Simulation summary

Q: What does optB88-vdW give for Nb (niobium) (Im$\bar{3}$m, #229)?
A: The average volume per atom is 18.1 Å3/atom.
Experiment gives it a volume of 17.98 Å³/atom (diffraction).